First-principles data

chlorargyrite (AgCl), -1.6% uniaxial strain along [111] by PBEsol → lowest optical phonon at the zone centre (negative if imaginary) 111.6 cm⁻¹, mean electronic relative permittivity 5.530, long-wavelength refractive index (mean over directions) 2.352, birefringence (extraordinary less ordinary index) -0.019 [measured: unstrained AgCl (Fm-3m): electronic permittivity 4, refractive index 2]
rhombohedral BiFeO3 by PBEsol0 → lowest optical phonon at the zone centre (negative if imaginary) 82.25 cm⁻¹